Simulation summary

We ran GGA-PBE on γ-titanium monoaluminide (P4/mmm) ((001) in-plane biaxial strain of +3%) and found that its density of states within about 0.2 eV of the Fermi energy is 0.922 states/eV per atom and its Fermi-surface average of v$_{F}$ is 3.629 10⁵ m/s. We ran r²SCAN on NiAl$_{5}$ (P4/mmm) and found that its density of states within about 0.2 eV of the Fermi energy is 0.345 states/eV per atom. When BaRu$_{2}$P$_{2}$ (I4/mmm) is calculated with GGA-PBE, the density of states within about 0.2 eV of the Fermi energy is 0.340 states/eV per atom. We ran GGA-PBEsol on rock-salt tantalum(IV) carbide and found that its density of states within about 0.2 eV of the Fermi energy is 0.307 states/eV per atom, its Fermi-surface average of v$_{F}$ is 9.836 10⁵ m/s, its shear modulus (VRH average) is 228.7 GPa, its Young's modulus (Voigt–Reuss–Hill average) is 562.5 GPa, its c$_{11}$ is 774.2 GPa and its c$_{12}$ is 133.9 GPa. Experimentally, TaC (Fm-3m) has a shear modulus of 221 GPa, a Young's modulus of 560 GPa, a C11 of 595 GPa (B1, single crystal, ultrasonics) and a C12 of 150 GPa (B1, single crystal, neutron data). We ran r²SCAN on HfZr$_{2}$C$_{2}$N (P3m1) and found that its density of states within about 0.2 eV of the Fermi energy is 0.160 states/eV per atom, its shear modulus (VRH average) is 187.1 GPa, its Young's modulus (Voigt–Reuss–Hill average) is 447.1 GPa, its c$_{11}$ is 496.2 GPa, its c$_{12}$ is 121.1 GPa and its c$_{13}$ is 120.5 GPa. When rock-salt TiC (Fm-3m) (-1.5% uniaxial strain along [111], other dimensions held) is calculated with GGA-PBEsol, the density of states within about 0.2 eV of the Fermi energy is 0.148 states/eV per atom, the ħω_p (directional average) is 3.634 eV, the basal-plane Drude plasma energy ħω_p is 3.558 eV, the ω$_{p}$ ∥ c is 3.781 eV, the ρ$_{0λ}$ averaged over transport directions is 23.34 10⁻¹⁶ Ω m² and the ρ$_{0λ}$ within the basal plane is 24.69 10⁻¹⁶ Ω m². When rock-salt zirconium(IV) carbide (sheared by +2.25% between the [110] and [001] axes) is calculated with GGA-PBE, the density of states within about 0.2 eV of the Fermi energy is 0.153 states/eV per atom, the Fermi-surface average of v$_{F}$ is 5.391 10⁵ m/s, the ħω_p (directional average) is 3.174 eV, the ρ$_{0λ}$ averaged over transport directions is 31.34 10⁻¹⁶ Ω m², the ΔE vs. the undeformed cell is 3.171 meV per atom and the shear component of the stress tensor is 3.474 GPa. We ran GGA-PBEsol on diamond-cubic germanium ((001) in-plane biaxial strain of -0.75%) (remark: doubtful) and found that its density of states within about 0.2 eV of the Fermi energy is 0.017 states/eV per atom. We ran GGA-PBEsol on Ti$_{3}$ZrN$_{4}$ (P$\bar{6}$m2) and found that its density of states within about 0.2 eV of the Fermi energy is 0.325 states/eV per atom. We ran PBE+SOC on purple plague (gold dialuminide) (Fm$\bar{3}$m) ((110) in-plane biaxial strain of +1.6%) and found that its density of states within about 0.2 eV of the Fermi energy is 0.289 states/eV per atom and its Fermi-surface average of v$_{F}$ is 10.24 10⁵ m/s. We ran GGA-PBEsol on TaMo2 (I4/mmm) (on the lattice of TaNi2) and found that its density of states within about 0.2 eV of the Fermi energy is 0.604 states/eV per atom, its Fermi-surface average of v$_{F}$ is 7.425 10⁵ m/s, its ħω_p (directional average) is 9.660 eV, its basal-plane Drude plasma energy ħω_p is 9.609 eV, its ω$_{p}$ ∥ c is 9.761 eV and its ρ$_{0λ}$ averaged over transport directions is 4.979 10⁻¹⁶ Ω m². We ran LDA (VWN) on Zr$_{2}$HfC$_{3}$ (P$\bar{3}$m1) (in the Zr$_{2}$TiC$_{3}$ lattice) and found that its density of states within about 0.2 eV of the Fermi energy is 0.142 states/eV per atom. When delta-titanium(II) hydride (Fm$\bar{3}$m) is calculated with GGA-PBEsol, the density of states within about 0.2 eV of the Fermi energy is 0.562 states/eV per atom, the Fermi-surface average of v$_{F}$ is 1.948 10⁵ m/s, the ħω_p (directional average) is 2.952 eV and the ρ$_{0λ}$ averaged over transport directions is 10.65 10⁻¹⁶ Ω m². We ran revPBE on B11 TiAu and found that its density of states within about 0.2 eV of the Fermi energy is 0.521 states/eV per atom and its Fermi-surface average of v$_{F}$ is 4.253 10⁵ m/s. When HfWRuC (P-6m2) is calculated with GGA-PBE, the density of states within about 0.2 eV of the Fermi energy is 0.489 states/eV per atom. We ran WC on WTiC$_{2}$ (P$\bar{6}$m2) and found that its density of states within about 0.2 eV of the Fermi energy is 0.668 states/eV per atom and its Fermi-surface average of v$_{F}$ is 2.663 10⁵ m/s. We ran revPBE on WVC2 (P-3m1) and found that its density of states within about 0.2 eV of the Fermi energy is 0.664 states/eV per atom and its Fermi-surface average of v$_{F}$ is 3.261 10⁵ m/s. We ran r²SCAN on hcp titanium ((0001) in-plane biaxial strain of +3%) and found that its density of states within about 0.2 eV of the Fermi energy is 0.927 states/eV per atom, its Fermi-surface average of v$_{F}$ is 3.123 10⁵ m/s, its ħω_p (directional average) is 3.999 eV, its basal-plane Drude plasma energy ħω_p is 4.078 eV, its ω$_{p}$ ∥ c is 3.837 eV and its ρ$_{0λ}$ averaged over transport directions is 11.78 10⁻¹⁶ Ω m². Experimentally, unstrained Ti (P63/mmc) has a plasma energy of 2.52 eV (Drude fit by eye to infrared optical constants). When rhombohedral Sb (R-3m) (-1% biaxial strain in the (0001) plane) is calculated with GGA-PBEsol (remark: doubtful), the density of states within about 0.2 eV of the Fermi energy is 0.108 states/eV per atom. When LiPt3 (Pm-3m) is calculated with DFT-LDA, the density of states within about 0.2 eV of the Fermi energy is 0.571 states/eV per atom and the Fermi-surface average of v$_{F}$ is 5.275 10⁵ m/s. When Li$_{2}$MgIn (Fm$\bar{3}$m) is calculated with GGA-PBEsol, the density of states within about 0.2 eV of the Fermi energy is 0.303 states/eV per atom, the Fermi-surface average of v$_{F}$ is 9.996 10⁵ m/s, the shear modulus (VRH average) is 23.54 GPa, the Young's modulus (Voigt–Reuss–Hill average) is 57.11 GPa, the c$_{11}$ is 45.03 GPa and the c$_{12}$ is 27.26 GPa. When rutile-type iridium(IV) oxide ((001) in-plane biaxial strain of +2.4%) is calculated with GGA-PBEsol, the density of states within about 0.2 eV of the Fermi energy is 0.504 states/eV per atom, the ħω_p (directional average) is 3.817 eV, the basal-plane Drude plasma energy ħω_p is 4.159 eV, the ω$_{p}$ ∥ c is 3.020 eV, the ρ$_{0λ}$ averaged over transport directions is 12.13 10⁻¹⁶ Ω m² and the ρ$_{0λ}$ within the basal plane is 10.65 10⁻¹⁶ Ω m². When rock-salt SnAs (Fm-3m) (+2% uniaxial strain along [001]) is calculated with GGA-PBE, the density of states within about 0.2 eV of the Fermi energy is 0.338 states/eV per atom, the Fermi-surface average of v$_{F}$ is 14.09 10⁵ m/s, the ΔE vs. the undeformed cell is 3.888 meV per atom and the uniaxial stress (+ tensile, − compressive) is 2.444 GPa. We ran GGA-PBEsol on NiAgAl (I4mm) (on the lattice of NiCuAl) and found that its density of states within about 0.2 eV of the Fermi energy is 0.372 states/eV per atom, its Fermi-surface average of v$_{F}$ is 7.865 10⁵ m/s, its ħω_p (directional average) is 7.449 eV, its basal-plane Drude plasma energy ħω_p is 7.708 eV, its ω$_{p}$ ∥ c is 6.902 eV and its ρ$_{0λ}$ averaged over transport directions is 7.357 10⁻¹⁶ Ω m².